Ge₅C₃ (P-43m), in the unit cell of Si₅C₃; LDA; incompressibility: 235 GPa
V₈N₅ (Cmmm); PET-OMat-S (machine-learned potential); incompressibility: 258 GPa
Lu₂RuCoC₂ (Pmmm); MACE-MPA-0 (machine-learned potential); incompressibility: 150 GPa
OsSe₂ (Pnnm); PBE; incompressibility: 130 GPa
B1 HfN; r2SCAN; incompressibility: 292 GPa; vs expt.: bulk modulus 260 GPa
Ta4NbCr3C4 (Pm); MACE-MPA-0 (machine-learned potential); incompressibility: 228 GPa
Be₂Cr (Fd-3m), external pressure of 9 GPa; SevenNet-l3i5 (machine-learned potential); incompressibility: 265 GPa
Ba₂YCu₅S₆ (C2/m); MACE-MPA-0 (machine-learned potential); incompressibility: 51 GPa
Al₅Sb₃As₂ (I-4m2); PET-MAD-S 1.6 (machine-learned potential); incompressibility: 57 GPa
HfVSn₂S₈ (C2/m); MACE-MPA-0 (machine-learned potential); incompressibility: 42 GPa
ScSbSe₃ (R3m); LDA; incompressibility: 43 GPa
ThAl (Cmcm); PBEsol; incompressibility: 74 GPa
BeTe (F-43m); PET-OMAD-S (machine-learned potential); incompressibility: 58 GPa; vs expt.: bulk modulus 66.8 GPa
rock salt ZrN (Fm-3m); PET-OMat-S (machine-learned potential); incompressibility: 239 GPa; vs expt.: bulk modulus 248 GPa
RhCo₃ (Cmmm); MACE-MPA-0 (machine-learned potential); incompressibility: 208 GPa
InB3As4 (P-43m); PET-MAD-S 1.6 (machine-learned potential); incompressibility: 101 GPa
Ge₃Hf₃N₈ (R-3m); PET-OMAD-S+D3(BJ) (machine-learned potential); incompressibility: 223 GPa
Cs₂HfCl₆ (Fm-3m); r2SCAN; incompressibility: 12 GPa
TaW₂N₃ (P-62c); MACE-MPA-0 (machine-learned potential); incompressibility: 440 GPa
Ti₂Co₃Al₃ (P-4m2); PET-OMat-S (machine-learned potential); incompressibility: 144 GPa
layered LiCoO₂ (R-3m); PBEsol; incompressibility: 161 GPa; vs expt.: bulk modulus 149 GPa (powder, high-pressure X-ray diffraction)
PdNiSi₄ (R-3m); PET-OMat-S (machine-learned potential) (remark: doubtful: it relaxed to a cell whose proportions differ from the given one's by over 8%); incompressibility: 132 GPa
GaY₂N₃ (P3m1); PET-OMAD-S (machine-learned potential); incompressibility: 122 GPa
CdBi4Te7 (P-3m1); rev-vdW-DF2; incompressibility: 34 GPa